First-principles data

rVV10 predicts that 2H-MoTe2 [P63/mmc] has an enthalpy of formation of -0.18 eV per atom. Measurements on MoTe2 (P21/m) find a formation enthalpy of -84 kJ/mol (powder, 298.15 K, quoted from O'Hare and Hope).
DFT (LDA) gives the (001) surface of elemental iron [Im3̄m] (slab thickness = 13.8 Å) an average DOS within approximately ±0.2 eV of the Fermi level of 1.299 states/eV per atom and a maximum site-projected spin moment of 2.495 μ_B.
DFT (r2SCAN) gives a film, in (101̄0) orientation, of zirconium(III) nitride (~8 Å thick) an electron work function of 4.00 eV.
DFT (LDA) predicts that the (001) surface of MoCo2B4 [Immm] (12.3 Å film) has a γ_surf of 2.87 J m⁻².
DFT (PBEsol) gives Cs₃KPd₂Cl₈ [Fmmm] a mean K–neighbor distance (8 nearest neighbors) of 3.303 Å.
PET-OMAD-S (machine-learned potential) predicts that In₃AlB₂N₆ [P31m] has an enthalpy of formation of -0.19 eV per atom.
Stillinger-Weber (force field) predicts that Zn5Se2Te3 [R3m] (remark: without LO-TO splitting) has a maximum zone-center phonon frequency (no LO-TO splitting) of 316 cm⁻¹.
DFT (PBEsol) predicts that the (001) surface of moganite (silicon(IV) oxide) (slab thickness = 13.7 Å) has an EA of 4.77 eV. When SiO2 (amorphous) is measured, the electron affinity is 0.9 eV (300 K, approximate).
DFT (PBE) gives the (110) surface of V2MnFe [P4/mmm] (6.0 Å film) (remark: doubtful) an electron work function of 4.71 eV.
DFT (PBE) predicts that the N_C defect (next to 3 Hf and 3 Ti) in Hf₂TiC₃ [P3̄m1] (substituted fraction x = 1/12) has an average DOS within approximately ±0.4 eV of the Fermi level of 0.168 states/eV per atom.
DFT (LDA) gives a film, in (112̄0) orientation, of tantalum(IV) carbide (~11 Å thick) an electron work function of 4.35 eV.
revPBE predicts that the (010) surface of ZrNb₂ [Fmmm] (slab thickness = 14.8 Å) has a density of states at the Fermi energy of 1.596 states/eV per atom.
MACE-MPA-0 (machine-learned potential) predicts that the Ga_Si defect in MnP-type nickel monosilicide [Pnma] (substituted fraction x = 1/16) has a ΔE_sub of 0.30 eV.
optB86b-vdW gives an ultrathin sheet of HfSTe [P6₃mc] (4 layers thick) an electron work function of 5.44 eV.
DFT (PBE) gives the (101) surface of HfWO4 [P4/mmm] (11.6 Å film) an average nearest-neighbor distance of 2.086 Å, a film thickness (nucleus to nucleus) of 10.53 Å and a shortest interatomic distance d_min of 1.932 Å.
DFT (PBEsol) gives the W_Zr defect in ordered Zr₀.₅Ti₀.₅H₂ [C2/m] (substituted fraction x = 1/4) a ΔE_sub of 2.39 eV.
DFT (PBE) gives the (112̄0) surface of CuPt-ordered In₀.₅Ga₀.₅P (slab thickness = 4.1 Å) a γ_surf of 0.47 J m⁻².
DFT (r2SCAN) gives the (0001) surface of Li₂AgP [P6₃/mmc] (slab thickness = 11.5 Å) a VBM depth below vacuum of 2.06 eV.
HSE06@PBE predicts that the (111) surface of cubic barium difluoride [Fm3̄m] (slab thickness = 18.0 Å) has an EA of 0.92 eV.
DFT (PBEsol) predicts that BaMg₂Tl [Fm3̄m] has an enthalpy of formation of -0.15 eV per atom.
DFT (PBEsol) predicts that MnReSb₈ [P1] has a mean Mn–neighbor distance (6 nearest neighbors) of 2.597 Å.
r2SCAN+D4 gives As substituting for Te in a sheet of CuTe (1 in 16) an average DOS within approximately ±0.4 eV of the Fermi level of 0.350 states/eV per atom.
DFT (PBEsol) predicts that ordered Ta₁.₅Nb₁.₅Sn [Pmm2] (remark: doubtful) has an average DOS within approximately ±0.4 eV of the Fermi level of 0.960 states/eV per atom.
MACE-MPA-0 (machine-learned potential) predicts that the (010) surface of GeSiO4 [Cmmm] (6.2 Å film) has a γ_surf of 0.81 J m⁻².